Calculations on FeAu4 (#166) with optB88-vdW yield a net magnetic moment μ of 0.6 μB/atom. In the lab, FeAu4 (alloy, Fm-3m) shows a saturation moment per atom of 0.52 μB (saturation magnetisation at 5 K). Calculations on FeCo2Ni (#123) (lattice fixed to that of FePt2Ni) with DFT-r2SCAN yield a net magnetic moment μ of 1.9 μB/atom. Calculations on Heusler Ni2MnGe (Fm-3m) with MS2 yield a net magnetic moment μ of 1.0 μB/atom. Calculations on NbMoO5 (#38) ((001) plane strained biaxially by -0.75%) with DFT-PBE (remark: doubtful) yield a net magnetic moment μ of 0.0 μB/atom.